Formula & Space group & Theory & Atomic volume [Å^3/atom] & lab value \\
\hline
Al2Ga3N3Sb2 & R3m, No. 160 & rev-vdW-DF2 & 17.3 & - \\
ordered Ba0.5Sr0.5VO3 & P-6m2, No. 187 & DFT-PBE & 13.5 & - \\
Cu2S & Pn-3m, No. 224 & PET-OMAD-S (machine-learned potential) & 19.3 & Cu2S (P43212): volume = 15.02 Å³/atom (diffraction) \\
AlGa2N3 & P-3m1, No. 164 & DFT-r2SCAN & 9.0 & - \\